First-principles data

| Crystal | Space group | System | Theory | Remark | Atomic volume [Å3/atom] | measured |
|---|---|---|---|---|---|---|
| Ag₂CuAsTe₄ | I4̄ | - | r2SCAN meta-GGA | - | 29.7 | - |
| MgZnTe2 | Pmn21 | +3% uniaxial strain along [100] | HSE06 hybrid DFT | - | 31.6 | - |
| Sr₃Al₃Ge₂TaO₁₄ | P321 | - | SevenNet-0+D3(BJ) (machine-learned potential) | - | 13.3 | - |
| Mo₄GaGeC₂ | P6̄m2 | - | DFT (PBEsol) | - | 13.1 | - |
| CuHg₂InS₄ | Cm | - | vdW-DF-C09 | - | 22.7 | - |
| CoFe | Cmme | - | DFT (PBEsol) | - | 10.8 | CoFe (Pm-3m): volume 11.66 Å³/atom (diffraction) |
| ZnY2Pd3 | P4/mmm | -1% biaxial strain in the (001) plane | HSE06 hybrid DFT | - | 18.9 | - |
| BeSiAs₂ | Amm2 | - | DFT (PBEsol) | - | 18.8 | - |
| CsLuS₂ | R3̄m | - | DFT (PBEsol) | - | 26.7 | - |
| PdAgBr₆ | C2/m | - | r2SCAN+D3(BJ) | - | 28.5 | - |
| Pt3Mn4 | R3 | at 5 GPa | r2SCAN meta-GGA | not the ground state; doubtful | 14.7 | - |
| GeSi₁₃ | Cm | +1.6% [010] uniaxial strain | PET-OMAD-S (machine-learned potential) | - | 20.3 | - |
| InGa₆As₄Sb₃ | Cm | - | DFT (PBEsol) | - | 25.9 | - |
| Ti5C2N3 | Immm | +3% biaxial strain in the (001) plane | SevenNet-0 (machine-learned potential) | - | 10.2 | - |
| FeIr4In3 | P4/mmm | -2.4% biaxial strain in the (001) plane | DFT (PBEsol) | - | 15.5 | - |
| CuZnS₂O₈ | C2/m | biaxially strained by +1.5% in the (001) plane | SevenNet-l3i5 (machine-learned potential) | - | 11.9 | - |
| InGeP | P3m1 | biaxially strained by +1.5% in the (0001) plane | DFT (PBEsol) | - | 25.1 | - |
| rutile-type tantalum dioxide | - | - | SevenNet-0 (machine-learned potential) | - | 12.0 | TaO2 (I41/a): volume 11.31 Å³/atom (diffraction) |
| Cd₂HgZnS₄ | Pm | biaxially strained by +3% in the (001) plane | DFT (PBEsol) | - | 24.1 | - |
| α-cristobalite germanium dioxide | - | biaxially strained by +1.6% in the (100) plane | HSE06 hybrid DFT | - | 16.1 | unstrained GeO2 (P42/mnm): volume 9.21 Å³/atom (diffraction) |
| SnS3 | P4/nmm | - | OFR2 | - | 20.9 | - |
| FeRh4AuGa2 | P4/mmm | -3% biaxial strain in the (001) plane | DFT (PBEsol) | - | 13.6 | - |
| Na₂SrMnP₂O₈ | P3̄m1 | - | r2SCAN meta-GGA | - | 12.1 | - |
| Sc₈In₂AlGa | Imm2 | biaxially strained by +1.5% in the (100) plane | r2SCAN meta-GGA | - | 22.4 | - |
| hexagonal close-packed ruthenium | - | - | r2SCAN meta-GGA | - | 13.5 | volume 13.55 Å³/atom (diffraction) |
| Mg₂Cd₄Se₅S | P1 | - | HSE06 hybrid DFT | - | 27.5 | - |
| CuAl₆ | C2/m | - | PET-OMat-S (machine-learned potential) | - | 15.6 | - |
| LiNiO2 | C2/c | - | DFT (PBEsol) | - | 8.9 | - |
| InGeTe₂ | R3̄m | - | PET-MAD-S 1.6 (machine-learned potential) | - | 28.4 | - |
| PtZr3S6Se2 | R-3m | +1.6% uniaxial strain along [0001] | r2SCAN meta-GGA | - | 23.7 | - |
| Ba₄SbTe₂I | I4/mmm | - | DFT (PBEsol) | - | 42.6 | - |
| Hf₃NbO₈ | Cmmm | -1% [001] uniaxial strain | DFT (PBEsol) | - | 10.5 | - |